Within PBE, intermetallic TiTa₂Co₉ (Cmmm) is found to have an energy of formation of -0.24 eV/atom.

Within PBE, a Co-for-Al substitution (site 2 of 2) in Sc₂InAl₂N₅ (scandium indium aluminum nitride) (R3m) (substitution level 1/8) (remark: doubtful: it includes the strain energy of another functional's geometry) is found to have a substitution energy of 3.17 eV.

A Co-for-In substitution in CuIn₂O₄ (copper indium oxide) (I4₁/amd) (substitution level 1/8) was studied in PBEsol, where its lattice constant a equals 6.231 Å, its lattice constant c equals 8.791 Å, its mean distance from the doped site to its 6 nearest neighbours equals 1.924 Å and its change in volume per atom equals -3.586 %.

Within r2SCAN, Cu₂GeSe₃ (Cc) (remark: doubtful: so small a gap may close between the k-points) is found to have a calculated band gap of 0.07 eV. Experiment gives it a band gap of 0.81 eV (300 K, optical absorption edge).

CoNiAs₂ (cobalt nickel arsenide) (Pnnm) was studied in PET-OMat-S (machine-learned potential), where its energy of formation equals -0.26 eV/atom.

A 2D sheet of In₂SeS (R3m) (layer count 4) was studied in PBE+D3(BJ), where its cleavage energy equals 0.31 J/m2.

Hf₃Zr₃SiC₂N₃ (Cm) was studied in PBEsol, where its energy of formation equals -1.26 eV/atom.

Within PET-OMat-S (machine-learned potential), a neutral Mg vacancy in MgAl2S4 (Fd-3m) (28-atom cell, from the pure elements) is found to have a defect formation energy of 5.02 eV.

A Cl-for-N substitution (next to 3 Ti and 3 V) in ZrTiVN₃ (zirconium titanium vanadium nitride) (P3m1) (Cl doping level: 16.7%) was studied in PBEsol, where its density of states within about 0.4 eV of the Fermi level equals 0.530 states/eV per atom.

A 2D sheet of Fe₄SeTe₃ (Amm2) (layer count 2) was studied in PBE+D3(BJ), where its net moment equals 0.98 μB/atom.

A neutral S-on-Te antisite defect (9-fold site) in PtPdTe₂S₂ (Pm) (simulation box of 24 atoms) was studied in LDA, where its density of states within about 0.4 eV of the Fermi level equals 0.346 states/eV per atom.

As substituting for Si (next to 2 Ge, 2 Si and 8 Ti) in Ti4Si3Ge (Fmmm) (16.7% As) was studied in r2SCAN, where its density of states within about 0.4 eV of the Fermi level equals 0.550 states/eV per atom.

Within PBE, ScPO₄ (I4̄) is found to have an energy of formation of -2.83 eV/atom.

The (0001) surface of hcp In (P63/mmc) (10.5 Å film) was studied in PBEsol, where its work function equals 3.78 eV. Experimentally, In (tetragonal, I4/mmm) has a work function of 4.12 eV.

Within r2SCAN+rVV10, Mn substituting for Cu in stannite Cu2HgSnSe4 (I-42m) (25% Mn) (remark: doubtful: the moment doesn't fit the electron count, so bands are partly filled on this k-mesh) is found to have a net spin moment of the cell of 4.43 μB and a largest spin moment on one atom of 4.223 μB.

Within PBEsol, quartz (SiO₂) (P3₁21) is found to have a volume of 12.9 Å³/atom. As measured, it has a volume of 12.58 Å³/atom (298 K, diffraction).